First-principles data

Be (space group P63/mmc) by GGA-PBE -> out-of-plane (c-axis) ρλ product 23.43 10⁻¹⁶ Ω m²
zinc-blende BeSe (space group F-43m), ε_[111] = -0.75%, uniaxial by LDA -> cell volume per atom 16.4 Å3/atom
InBN2 (space group P-4m2), -1% isotropic strain within the (001) plane by GGA-PBEsol (remark: doubtful) -> static k value 17.5
AgAl3 (space group Pm-3m) by LDA (remark: doubtful) -> Fermi velocity averaged over the Fermi surface 13.33 10⁵ m/s
wurtzite ZnS (space group P63mc), -1% isotropic strain within the (0001) plane by GGA-PBE -> computed minimum direct band gap 2.315 eV; vs experimental value: unstrained ZnS (2H, P63mc): band gap 3.91 eV (2 K, gap at Gamma)
CsK3F4 (space group Pm-3m) by GGA-PBEsol -> average electron effective mass 0.50 mₑ
antifluorite Na2Se by GGA-PBEsol -> computed band gap 1.99 eV
NaSbF6 (space group Fm-3m) by r²SCAN -> average electron effective mass 0.89 mₑ
GaInN2 (space group P-4m2) by LAK -> average electron effective mass 0.09 mₑ
LaSc3P4 (space group Pm-3m) by PET-OMAD-S (machine-learned potential) -> transverse sound velocity vt of the polycrystalline aggregate 3.198 km s⁻¹, Debye temperature (elastic) 385.9 K
Au (space group Fm-3m) by LDA -> cell volume per atom 16.5 Å3/atom; vs experimental value: volume 16.96 Å³/atom (diffraction)
Al2PAs (space group P3m1), +3.6% isotropic strain within the (0001) plane by GGA-PBEsol -> C33 136.6 GPa, C44 35.00 GPa, total energy per atom referenced to zero strain 28.56 meV per atom, mean biaxial stress (tension positive) 5.596 GPa, Poisson's ratio νH in the Hill approximation 0.235, polycrystalline P-wave velocity 6.291 km s⁻¹